Computed values

Crystal  Space group  System  observed  Method  Remark  Result
W₂V₄C₅Si  P3m1  -  -  DFT-PBEsol  -  elastic constant C33 654.6 GPa; elastic constant C44 143.4 GPa; Poisson's ratio (Voigt–Reuss–Hill average) 0.270; longitudinal acoustic velocity (polycrystalline average) 7.537 km/s; polycrystalline transverse sound velocity 4.234 km/s; θD from the mean sound velocity 647.6 K
CaCu₂AlS₄  I4̄2m  -  -  DFT-PBEsol  without LO-TO splitting  highest-frequency Γ mode without LO–TO splitting 448 cm-1
LiCaCoH6  F-43m  -2% biaxial strain in the (110) plane  -  PBE0  -  computed band gap 5.09 eV
Zr2AgAl3  R-3m  -  -  DFT-PBEsol  -  atomic volume 17.5 A^3/atom
1T-VTe₂  -  -3% biaxial strain in the (0001) plane  unstrained VTe2 (C2/m): volume 24.47 Å³/atom (diffraction)  DFT (LDA)  doubtful  atomic volume 23.6 A^3/atom
L12 TiPd3  Pm-3m  -  -  HISS  -  average DOS within approximately ±0.4 eV of the Fermi level 0.496 states/eV per atom
BaSrIrGa  R3m  -  -  PET-MAD-S 1.6 (machine-learned potential)  -  elastic constant C44 1.64 GPa; Poisson's ratio (Voigt–Reuss–Hill average) 0.364; longitudinal acoustic velocity (polycrystalline average) 2.404 km/s; polycrystalline transverse sound velocity 1.111 km/s; θD from the mean sound velocity 114.4 K
In₂AsSb  P3m1  -  -  DFT-HSE06  -  formation energy per atom -0.26 eV atom⁻¹
PbGe₃Si  Imm2  +3% uniaxial strain along [010], other dimensions held  -  DFT-r2SCAN  -  average DOS within approximately ±0.2 eV of the Fermi level 0.076 states/eV per atom; ΔE vs. the undeformed cell 7.246 meV/atom; applied uniaxial stress (σ > 0 for tension) 2.970 GPa
ScZrNi₂  Cmmm  -  -  DFT-HSE06  -  average DOS within approximately ±0.4 eV of the Fermi level 0.640 states/eV per atom
TeSe₂  C2/m  -3% biaxial strain in the (100) plane  -  rev-vdW-DF2  -  ΔE vs. the undeformed cell 12.51 meV/atom; direction-averaged in-plane stress σip (positive for tension) -2.210 GPa
delta′-NbN  P6₃/mmc  at 2.5 GPa  NbN (hexagonal epsilon-NbN, P63/mmc) at ambient pressure: Debye temperature 738 K (ceramic, 300 K, from elastic constants, ultrasonic interferometry)  DFT-PBEsol  -  θD from the mean sound velocity 760.2 K
NiTa₂O₆  P4₂/mnm  -  ordered moment 1.93 μB (tri-rutile, for Ni, 2 K, neutron powder diffraction)  optB88-vdW  -  max. atomic spin moment ms 1.556 Bohr magnetons
CoCuPd8  Cmmm  at 6 GPa  -  GAM  -  net spin moment 0.44 μB/atom
Mg₂Zn₃CdSe₆  P1  -  -  DFT-HSE06  -  computed band gap 2.73 eV
Rh₃Ga  Pm3̄m  -  -  DFT (LDA)  -  formation energy per atom -0.26 eV atom⁻¹
AlAsSiSe  P3m1  +2% uniaxial strain along [11-20]  -  HSE06+D3  -  average transverse strain -0.577 %
AlVO₄  P2/c  -  -  HLE17  doubtful  hole effective mass (harmonic mean over directions) 1.227 m0
InGa₃BP₅  R3m  -  -  GFN1-xTB (tight binding)  -  atomic volume 21.0 A^3/atom
GaGe2Bi  I-42d  -  -  DFT-r2SCAN  -  average DOS within approximately ±0.2 eV of the Fermi level 0.067 states/eV per atom
ScInN₂  Pmmn  -  -  DFT-PBEsol  -  polycrystalline transverse sound velocity 4.172 km/s; θD from the mean sound velocity 604.5 K
MgZn3Se4  P-4m2  -  -  DFT-PBEsol  -  minimum optical phonon frequency ω_min at the Γ point (imaginary modes negative) 52.45 cm-1; average high-frequency dielectric constant 6.637; orientationally averaged refractive index in the long-wavelength limit 2.576
Sr2AuAs  Fm-3m  -  -  PET-OMat-S (machine-learned potential)  -  average κL at 300 K 1.097 W m-1 K-1; directionally averaged lattice thermal conductivity at 300 K without isotope scattering 1.098 W m-1 K-1
In₂Ga₄NP₄As  P1  +1% biaxial strain in the (100) plane  -  DFT-PBEsol  -  atomic volume 20.6 A^3/atom
ZrPt₆Al  P4/mmm  -  -  MACE-MPA-0 (machine-learned potential)  -  formation energy per atom -0.88 eV atom⁻¹
Sc₂GaN₃  Pmmm  -  -  DFT-HSE06  -  volumetric mass density 5.203 g/cm³; mean NN distance 2.182 Å; cell parameter a 3.115 Å; lattice parameter b 4.441 Å; lattice parameter c 9.303 Å; ⟨d⟩ from the Ga site to its 6 NNs 2.192 Å
Cs₂Sb₂OTe₃  P1  -  -  MS0  -  effective mass of electrons 1.17 m0
VCrSe₄  P2/m  -  -  r2SCAN+rVV10  doubtful: two programs disagree under rVV10  average DOS within approximately ±0.4 eV of the Fermi level 0.511 states/eV per atom; DOS spin polarization near EF 68.48 %; VSe₂–CrSe₂ mixing energy (P3̄m1 endmembers as reference) 7.844 meV/atom
CaInSCl  R3m  -  -  DFT (LDA)  -  computed lowest direct bandgap 2.549 eV
Pb₃Sn₃SeS₅  Cm  -1.5% biaxial strain in the (100) plane  -  DFT-PBEsol  -  atomic volume 25.2 A^3/atom
ZnTe  F4̄3m  +2.25% biaxial strain in the (111) plane  -  Stillinger-Weber (force field)  -  ΔE vs. the undeformed cell 8.030 meV/atom; direction-averaged in-plane stress σip (positive for tension) 2.062 GPa
ReNb₂S₂Se₄  P3m1  -  -  DFT-r2SCAN  -  net spin moment 0.12 μB/atom